Calculated properties

compound, space group, case, theory, remark, mean atomic volume [Å³ per atom], lab value
hcp Au, P63/mmc, -0.5% biaxial strain in the (11-20) plane, SevenNet-l3i5 (machine-learned potential), -, 18.1, unstrained Au (P63/mmc): volume 17.77 Å³/atom (diffraction)
AlInCu2O4, No. 164, -, PBEsol, -, 11.8, -
triiron aluminide, No. 225, at p = 10 GPa, r2SCAN, doubtful, 11.4, -
WSeTe, No. 187, -, rev-vdW-DF2, -, 22.9, -